[MACE-MPA-0 (machine-learned potential)] La2ScTiO6 (Fm-3m): lowest optical-branch frequency at the BZ center (negative for an imaginary mode) = -202.3 cm-1
[GFN1-xTB (tight binding)] HfTi3O8 (C222), +4.5% (010) biaxial strain: strain energy per atom = 24.64 meV/atom, ⟨σ∥⟩ (tension positive) = 7.919 GPa
[GGA-PBEsol] Zr5Sn3 (P63/mcm): calculated band gap Eg = 0.00 eV; vs experiment: band gap 0 eV (a metal, no gap)
[GFN1-xTB (tight binding)] In3PAs2 (I-4m2): bulk modulus B = 57 GPa
[GGA-PBEsol] ZrMoSi4 (P2), ε_[001] = +0.8%, uniaxial: calculated band gap Eg = 0.00 eV
[PBE+U] MnCr2As2O10 (Fddd): formation energy = -1.81 eV atom⁻¹
[r2SCAN+rVV10] Ca3In2Bi4 (Pnnm): calculated band gap Eg = 0.00 eV
[GGA-PBEsol] BaSrRu2O6 (Amm2): maximum first-shell bond length around ruthenium = 2.044 Å
[GGA-PBEsol] SnPbGe2 (R3m), ε_[0001] = +0.5%, uniaxial: DOS near EF (about ±0.2 eV) = 0.136 states/eV per atom
[PET-OMat-S (machine-learned potential)] AgLi2N (P4/mmm): lowest optical-branch frequency at the BZ center (negative for an imaginary mode) = 109.5 cm-1
[HSE] LaSnAlTiO6 (F-43m), ε_[001] = -2.4%, uniaxial: calculated band gap Eg = 2.78 eV
[GGA-PBEsol] PbZrO3 (lead zirconate) (Pm-3m), P = 5 GPa: a = 4.096 Å, ρ = 8.373 g/cm³, average nearest-neighbor distance = 2.217 Å; vs experiment: PbZrO3 (cubic perovskite, Pm-3m) at ambient pressure: density 7.9826 g/cm³ (520 K, X-ray density from lattice constant); PbZrO3 (cubic, Pm-3m) at ambient pressure: a = 4.15 Å (573 K)
[MACE-MPA-0 (machine-learned potential)] sudburyite (palladium antimonide) (P63/mmc), +1.5% (10-10) biaxial strain: strain energy per atom = 3.055 meV/atom, ⟨σ∥⟩ (tension positive) = 1.513 GPa
[GGA-PBEsol] Sr2BiNbO6 (Amm2): effective mass of electrons = 1.68 m_0
[GGA-PBEsol] Cu2ClBr (Amm2) (remark: doubtful): DOS near EF (about ±0.2 eV) = 0.021 states/eV per atom
[PET-OMAD-S (machine-learned potential)] GaVC2 (Cm): formation energy = 0.41 eV atom⁻¹
[PBE+D3(BJ)] ZrSSe (P3m1): bulk modulus B = 38 GPa
[GGA-PBEsol] Ta2NbCN2 (Pm): a = 5.170 Å, unit-cell edge length b = 2.909 Å, unit-cell parameter c = 5.253 Å, ρ = 11.94 g/cm³, average nearest-neighbor distance = 2.082 Å, lattice angle β of the conventional cell = 119.4 deg
[r²SCAN] Cs2ZrF4I2 (P4/mmm): calculated band gap Eg = 0.00 eV
[GGA-PBE] Ge2STe (P4/mmm), P = 3 GPa: a = 4.000 Å, unit-cell parameter c = 5.661 Å, ρ = 5.590 g/cm³, average nearest-neighbor distance = 2.828 Å, d_min(Te–first shell) = 2.828 Å, maximum first-shell bond length around tellurium = 2.830 Å
[r²SCAN] GeHf2N4 (P21/m): calculated band gap Eg = 1.77 eV
[GGA-PBEsol] Hf2ZrTiO8 (P-42m), +1.5% (001) biaxial strain, out-of-plane dimension fixed (remark: without LO-TO splitting): highest phonon wavenumber at q = 0 (without LO–TO splitting) = 711 cm-1
[HSE] CuZn2ScSe4 (I-42m): calculated band gap Eg = 2.45 eV
[GGA-PBE] Sr2ZrRuO6 (C2/m), -1.6% uniaxial strain along [001]: a = 9.869 Å, unit-cell edge length b = 5.763 Å, unit-cell parameter c = 5.667 Å, ρ = 5.823 g/cm³, average nearest-neighbor distance = 2.116 Å, d_min(O–first shell) = 1.992 Å
[r²SCAN] LaScBr4Cl2 (Pm), ε_[001] = -0.75%, uniaxial (remark: doubtful: the cell may not be fully relaxed): a = 8.237 Å, unit-cell edge length b = 3.812 Å, unit-cell parameter c = 8.679 Å, ρ = 3.841 g/cm³, average nearest-neighbor distance = 2.799 Å, d_min(La–first shell) = 2.807 Å
[HSE06@PBE] ZrPtS2Se2, nanosheet, biaxially strained in plane by +0.75%: calculated direct gap Eg,dir = 1.804 eV
[GGA-PBE] Ru3Co2Ni3 (P-4m2) (remark: doubtful: it includes the strain energy of another functional's geometry): formation energy = 0.14 eV atom⁻¹
[PBE0] YScAlN3 (P3m1): calculated direct gap Eg,dir = 3.369 eV
[r²SCAN] PdNiSn2 (P21/m): DOS near EF (about ±0.2 eV) = 0.288 states/eV per atom
[r²SCAN] NbTaC2 (P4/mmm), keeping the VTaC2 lattice: DOS near EF (about ±0.2 eV) = 0.292 states/eV per atom, Fermi velocity averaged over the Fermi surface = 9.634 10⁵ m/s
[GGA-PBEsol] ZrW3Si4 (Pmm2), keeping the ZrTi3Si4 lattice: DOS near EF (about ±0.2 eV) = 0.693 states/eV per atom
[MACE-MPA-0 (machine-learned potential)] cubic perovskite strontium stannate: mean atomic volume = 13.9 Å³/atom; vs experiment: SrSnO3 (Pnma): volume 13.13 Å³/atom (diffraction)